Simulation summary

crystal & space group & functional & bulk modulus K [GPa] & experimental value \\
\hline
Ba₂Nb₇O₆N₄ & I4/mmm, no. 139 & r²SCAN & 182 & - \\
Sr₃La₄O₃ & I4/mmm, no. 139 & r2SCAN+rVV10 & 43 & - \\
Mn₂₃B₂C₄ & Imm2, no. 44 & r²SCAN & 111 & - \\
Li₂Sr₃Mg₂Al₂N₆ & Cm, no. 8 & r²SCAN & 103 & - \\
ZnAl₂SiN₄ & Pmn2₁, no. 31 & r2SCAN+rVV10 & 215 & - \\
Sn9Te8 & P4/m & r2SCAN+rVV10 & 25 & - \\
W2MoGe & P4/nmm & r²SCAN & 254 & - \\
In9Sn7OTe15 & R3m & r2SCAN+rVV10 & 44 & - \\
LiTiAl₆ & P4/mmm, no. 123 & r²SCAN & 92 & - \\
Ba₃WN₄ & Pbca, no. 61 & r²SCAN & 49 & - \\
portlandite (Ca(OH)₂) & - & r2SCAN+rVV10 & 43 & bulk modulus = 37.8 GPa (powder, static compression) \\
ScFe3Si2 & P6/mmm & r²SCAN & 151 & - \\
CuPd₆PtS₈ & P4̄, no. 81 & r²SCAN & 122 & - \\
SnS₂ & Pnma, no. 62 & r2SCAN+rVV10 & 52 & SnS2 (P-3m1): bulk modulus = 27.9 GPa \\
MgNbO₃ & P1̄, no. 2 & r²SCAN & 169 & - \\
NaSi₆N₄ & Cc, no. 9 & r²SCAN & 138 & - \\
Zr4SiC2 & Cmcm & r²SCAN & 168 & - \\
CuInZrS₃ & Cmcm, no. 63 & r2SCAN+rVV10 & 46 & - \\
CsTh2I5 & P-1 & r2SCAN+rVV10 & 17 & - \\
Cu₈Pt₃IrTe₇I₈ & Cm, no. 8 & r²SCAN & 21 & - \\
Zr₂TaRe₃ & R3̄m, no. 166 & r²SCAN & 238 & - \\
Bi2OF4 & C2/c & r2SCAN+rVV10 & 65 & - \\
HfTiC2 & R-3m & r²SCAN & 250 & - \\
PdAl2Br8 & C2/m & r2SCAN+rVV10 & 11 & - \\